{"formula": "Na4Zr2Se3S3", "sg": "Cm", "xc": "PBEsol0+SOC", "calculated smallest direct gap [eV]": 2.513}
{"formula": "BaZn3O4", "sg": "Cmmm", "xc": "optB86b-vdW", "calculated smallest direct gap [eV]": 0.388}
{"formula": "CdZnS2", "sg": "P-4m2", "xc": "PBEsol", "calculated smallest direct gap [eV]": 1.375}
{"formula": "MgSc2HfN4", "sg": "P2/m", "case": "ε = +3% along [100], all other strain components zero", "xc": "r2SCAN-L", "remark": "doubtful: the gap is so narrow that the bands may be crossed or inverted", "calculated smallest direct gap [eV]": 0.034}
{"formula": "SnGe3Si2N8", "sg": "R3m", "xc": "LDA", "calculated smallest direct gap [eV]": 1.892}
{"formula": "Rb4SeTe", "sg": "R-3m", "xc": "DD-r2SCANH", "calculated smallest direct gap [eV]": 3.668}
{"formula": "CdZnTe2", "sg": "P3m1", "xc": "HSE06", "remark": "doubtful", "calculated smallest direct gap [eV]": 0.210}
{"formula": "Sr2GeO4", "sg": "I4/mmm", "xc": "HSEsol", "calculated smallest direct gap [eV]": 4.856}
{"formula": "SnPtS3Se", "sg": "Cm", "case": "ε = +3% along [001], all other strain components zero", "xc": "DD-PBE0", "calculated smallest direct gap [eV]": 1.631}
{"formula": "AgCd2InS4", "sg": "I-42m", "case": "at 1.5 GPa", "xc": "evGW0@PBEsol", "calculated smallest direct gap [eV]": 1.621}
{"formula": "Sr2HgO2Cl2", "sg": "C2/m", "case": "biaxially strained by +1% in the (001) plane, cell otherwise fixed", "xc": "HSE06", "calculated smallest direct gap [eV]": 5.295}
{"formula": "W3MoSe4Te4", "sg": "Pmm2", "xc": "HSE12s", "calculated smallest direct gap [eV]": 1.262}
{"formula": "CdSnPAs", "sg": "I212121", "case": "under biaxial strain of -1% in the (100) plane", "xc": "HSE06", "calculated smallest direct gap [eV]": 0.751, "strain energy [meV/atom]": 1.512, "average in-plane normal stress (+ tensile, − compressive) [GPa]": -0.846}
{"formula": "cristobalite-type BAsO4", "sg": "I-4", "case": "+2.4% biaxial strain in the (110) plane", "xc": "PBEsol+D3(BJ)", "calculated smallest direct gap [eV]": 4.775}
{"formula": "zinc-blende GaSb", "sg": "F-43m", "case": "+1.5% shear strain between [110] and [001]", "xc": "HSE06", "calculated smallest direct gap [eV]": 0.709, "measured": "unstrained GaSb (zinc blende, F-43m): band gap = 0.73 eV (300 K, direct)"}
{"formula": "PNO", "sg": "I212121", "case": "-1% biaxial strain in the (010) plane", "xc": "DD-r2SCANH", "calculated smallest direct gap [eV]": 8.904}
{"formula": "rock salt cadmium sulfide", "case": "ε_[110] = -0.5%, uniaxial", "xc": "HSE06", "calculated smallest direct gap [eV]": 2.738, "measured": "unstrained CdS (wurtzite, P63mc): band gap = 2.42 eV (at Γ)"}
{"formula": "orthorhombic germanium monosulfide", "case": "[010], [100] shear strain component = +1.5%", "xc": "LAK", "calculated smallest direct gap [eV]": 1.510, "measured": "unstrained GeS (Pnma): smallest direct gap = 1.7 eV (single crystal, 20 K, photoreflectance)"}
{"formula": "AlB4N5", "sg": "I-4m2", "case": "under biaxial strain of -0.75% in the (001) plane", "xc": "HSE06", "calculated smallest direct gap [eV]": 5.234}
{"formula": "GaAl3N4", "sg": "R3m", "case": "at 4 GPa", "xc": "evGW0@PBEsol", "calculated smallest direct gap [eV]": 4.899, "measured": "Al0.75Ga0.25N (alloy, wurtzite, P63mc): band gap = 5.25 eV (film, 300 K, deep-UV photoluminescence)"}
{"formula": "InBi", "sg": "P42/mnm", "xc": "M06-2X", "remark": "doubtful: the run may have ended in a false, metastable or unconverged electronic or spin state", "calculated smallest direct gap [eV]": 1.085}
{"formula": "Be3ZnS3Te", "sg": "R3m", "xc": "HSE06", "calculated smallest direct gap [eV]": 2.438}
{"formula": "α-beryllium oxide", "case": "ε_[1-100] = +2.4%, uniaxial", "xc": "HSE06", "calculated smallest direct gap [eV]": 9.322, "measured": "unstrained BeO (P63mc): band gap = 10.5 eV (300 K, average over anisotropy)"}
{"formula": "Cs2GeCl5I", "sg": "I4mm", "case": "+1.5% biaxial strain in the (110) plane", "xc": "BEEF-vdW", "calculated smallest direct gap [eV]": 1.074}